Computed values

Tl2TiFCl4 in P4/mmm by SevenNet-l3i5 (machine-learned potential) → formation energy per atom -1.67 eV/atom
stannous sulfide (SnS) in P4/nmm, started as P4/nmm by HSE06@PBE → calculated bandgap energy 0.62 eV; vs measured: SnS (alpha-SnS, orthorhombic Pnma): band gap 1.05 eV
NbV8Mo in C2/m by HSE06 → calculated bandgap energy 0.00 eV
ScBiFe2O6 in R3, no spin by r2SCAN → average volume per atom 10.5 A^3/atom
Mg2HfBiO6 in R3, +2.4% biaxial strain in the (0001) plane by r2SCAN (remark: doubtful) → strain energy per atom 12.47 meV atom⁻¹
Ba2InO3F in P4/nmm by PBE0 → calculated Eg^dir 5.163 eV
Ca4TeSF4 in Cmmm by HSE06 → E_onset (α = 10 μm⁻¹) 4.037 eV, reflectance at 589 nm 12.65 %, 589 nm refractive index 2.104, extinction coefficient k at 589 nm 0.000, 193 nm refractive index 2.331, extinction coefficient k at 193 nm 1.745
YGaH6 in Fm-3m by PBEsol → average volume per atom 14.1 A^3/atom
CoNi3 in I4/mmm by PBEsol → net spin moment 0.90 Bohr magnetons per atom; vs measured: Co0.25Ni0.75 (alloy, fcc, Fm-3m): saturation moment per atom 0.876 μB (298 K)
Mo2Ag2CuAl3 in P4mm by HSE06 → calculated bandgap energy 0.00 eV
BaAgPb6 in P4/mmm by PBEsol → min. optical phonon freq. at Γ (imag. as negative) 21.60 1/cm
cubic zirconium(III) nitride by r2SCAN → lattice parameter a 4.588 angstrom, calculated density 7.239 g/cm³, mean nearest-neighbour distance 2.294 angstrom; vs measured: a = 4.56 Å (NaCl type), density 7.35 g/cm³ (fcc)
HfNb3N4 in C2/m by PET-MAD-S 1.6 (machine-learned potential) → bulk modulus B0 274 GPa
MoSbF6 in R-3, on the lattice of MoBiF6 by mBJ → largest on-site spin moment 2.677 Bohr magnetons
AgSn in P6_3/mmc by LDA → average volume per atom 21.9 A^3/atom
Sc4Te3Se in Cmmm, Imma order with 42% unlike pairs by PBEsol → formation energy per atom -1.29 eV/atom
Na4CaBi2 in R-3m by PBEsol → calculated density 4.410 g/cm³, mean nearest-neighbour distance 3.175 angstrom, lattice parameter a 5.290 angstrom, c 25.64 angstrom, d_avg (Na site to first-shell neighbours) 3.401 angstrom
AgCd2GaTe4 in I-42m by RS-DDH → calculated bandgap energy 1.09 eV
Na2ZnBr4 in Cmmm, +2% biaxial strain in the (001) plane, other dimensions held by r2SCAN (remark: doubtful) → directional harmonic mean hole mass ⟨1/mh*⟩⁻¹ 1.220 m_e
Pt2Ag3 in I4/mmm, on the lattice of Pt2Pd3 by HSE06 → density of states within about 0.2 eV of the Fermi energy 0.298 states/eV per atom
AgIn in P6/mmm by PBEsol → reflectance at 589 nm 78.40 %, 589 nm refractive index 1.664, extinction coefficient k at 589 nm 4.870, 193 nm refractive index 0.793, extinction coefficient k at 193 nm 1.418
Zr2TaNbGe2 in Immm, +1.2% biaxial strain in the (001) plane by PBEsol → strain energy per atom 5.303 meV atom⁻¹, mean biaxial stress (tension positive) 3.849 GPa
cubic perovskite BaNbO3 by PBEsol → average volume per atom 13.5 A^3/atom; vs measured: volume 13.18 Å³/atom (diffraction)
1T-titanium(IV) telluride, +0.5% uniaxial strain along [11-20] by r2SCAN+D3(BJ) → lattice parameter a 3.778 angstrom, c 6.547 angstrom, calculated density 6.199 g/cm³, mean nearest-neighbour distance 2.759 angstrom, minimum distance from Te to its nearest neighbors 2.759 angstrom, distance from Te to its farthest first-shell neighbor 2.763 angstrom; vs measured: unstrained TiTe2 (CdI2 type, P-3m1): a = 3.777, c = 6.498 Å (X-ray diffraction), density 6.26 g/cm³ (X-ray diffraction)